{"compound": "GaSn2O3(BO3)", "space_group": "P-1", "method": "r2SCAN+rVV10", "heat of formation [eV/atom]": -2.03}
{"compound": "Ba2NbMoO6", "space_group": "I4_1/amd", "method": "r²SCAN", "average volume per atom [Å3/atom]": 13.7}
{"compound": "C36N2S5", "space_group": "C2", "system": "(100)-oriented surface", "method": "r2SCAN+rVV10", "E_vac − E_VBM [eV]": 4.89}
{"compound": "La2WO5(O2)", "space_group": "P212121", "method": "r2SCAN+rVV10", "mass density [g cm⁻³]": 7.41, "formation energy with respect to competing phases [meV per atom]": 78, "E_coh per atom [eV/atom]": 6.59}
{"compound": "Pd2Au2MoTe5", "space_group": "P1", "method": "r2SCAN+rVV10", "heat of formation [eV/atom]": -0.22}
{"compound": "Ba4Ni2ScRuO12", "space_group": "R3m", "system": "(11-20)-oriented surface", "method": "r2SCAN+U", "E_vac − E_VBM [eV]": 5.39}
{"compound": "Hf3P2S3", "space_group": "R-3m", "method": "r2SCAN+rVV10", "calculated E_gap [eV]": 1.18}
{"compound": "LaGaAl", "space_group": "P6_3/mmc", "method": "r²SCAN", "net magnetization [μB/atom]": 0.00}
{"compound": "NiPd5Hg4", "space_group": "P4/mmm", "method": "r²SCAN", "mass density [g cm⁻³]": 13.95, "formation energy with respect to competing phases [meV per atom]": 37, "E_coh per atom [eV/atom]": 2.86, "density of states at the Fermi level [per eV per atom]": 0.37}
{"compound": "Mg2BeF6", "space_group": "Pnma", "method": "r2SCAN+U", "mass density [g cm⁻³]": 3.01}
{"compound": "AlZrMoS5", "space_group": "R3m", "method": "r2SCAN+rVV10", "remark": "the magnetic order is undecided", "maximum local magnetic moment [Bohr magnetons]": 0.17, "magnetisation μ0M [T]": 0.01, "abs(P(EF)) [%]": 39, "min(E_non-FM) − EFM [meV per magnetic atom]": 0.0}
{"compound": "Ti2Si5", "space_group": "Cmcm", "method": "r²SCAN", "average volume per atom [Å3/atom]": 15.7}
{"compound": "LaBiPdS5", "space_group": "Pmc2_1", "method": "r2SCAN+rVV10", "net magnetization [μB/atom]": 0.00}
{"compound": "Ni7Mn23O40", "space_group": "P-1", "method": "r2SCAN+U", "bulk modulus B0 [GPa]": 174}
{"compound": "Fe2CoSi", "space_group": "P4/nmm", "lab value": "Fe2CoSi (F-43m): saturation moment per atom 1.3 μB (polycrystal, 1.8 K, SQUID magnetometry)", "method": "r²SCAN", "net magnetization [μB/atom]": 1.43}
{"compound": "Pt2ScInTe5", "space_group": "I4/mcm", "method": "r2SCAN+rVV10", "net magnetization [μB/atom]": 0.00}
{"compound": "AuSn5Ge", "space_group": "P3m1", "system": "non-spin-polarized", "method": "r²SCAN", "heat of formation [eV/atom]": 0.00}
{"compound": "ScTiCoPd5", "space_group": "P4/mmm", "method": "r²SCAN", "net magnetization [μB/atom]": 0.17}
{"compound": "Sn2GeO4", "space_group": "P2_1", "method": "r2SCAN+rVV10", "heat of formation [eV/atom]": -1.61}
{"compound": "Co3NiPt5", "space_group": "Cmcm", "system": "(001) surface", "method": "r²SCAN", "γ_surf [J/m²]": 2.20}
{"compound": "CoFeVO5", "space_group": "Pnma", "method": "r2SCAN+U", "bulk modulus B0 [GPa]": 115}
{"compound": "NdHfAl2", "space_group": "R3m", "method": "r²SCAN", "remark": "4f moments left out", "maximum local magnetic moment [Bohr magnetons]": 0.25, "magnetisation μ0M [T]": 0.00, "abs(P(EF)) [%]": 0.00}
{"compound": "Cs5AgS2", "space_group": "P21/c", "method": "HSE06", "calculated E_gap [eV]": 2.22}
{"compound": "Ti3AlP4", "space_group": "P-6m2", "method": "r2SCAN+rVV10", "average volume per atom [Å3/atom]": 15.5}
{"compound": "SrCaMoO5", "space_group": "P212121", "method": "r2SCAN+rVV10", "average volume per atom [Å3/atom]": 13.9}
{"compound": "YRhTiO5", "space_group": "P2_1/c", "method": "r2SCAN+rVV10", "net magnetization [μB/atom]": 0.00}
{"compound": "AuGaSe2", "space_group": "C2", "method": "HSE06", "calculated minimum direct energy gap [eV]": 2.61}
{"compound": "Co7Ge2", "space_group": "Im-3m", "method": "r²SCAN", "average volume per atom [Å3/atom]": 11.4}
{"compound": "layered LiTiO2", "space_group": "R-3m", "method": "constrained RPA (on r2SCAN's bands without spin)", "Hund's exchange JH of the frontier d bands from constrained RPA [eV]": 0.45, "interionic electron-transfer cost normalised to the hopping-induced spread of the orbitals": 1.20, "U/W (cRPA, frontier d bands)": 1.76, "cRPA Hubbard U for the frontier d bands [eV]": 4.8}
{"compound": "NaCuMnGeO4", "space_group": "Pc", "method": "r2SCAN+U", "calculated minimum direct energy gap [eV]": 0.73}
{"compound": "Nb8Si", "space_group": "C2/m", "method": "r²SCAN", "mass density [g cm⁻³]": 8.11, "formation energy with respect to competing phases [meV per atom]": 3, "E_coh per atom [eV/atom]": 6.45, "density of states at the Fermi level [per eV per atom]": 0.99}
{"compound": "Mg4SnO5", "space_group": "C2", "method": "r2SCAN+rVV10", "mass density [g cm⁻³]": 4.38, "formation energy with respect to competing phases [meV per atom]": 131, "E_coh per atom [eV/atom]": 5.08}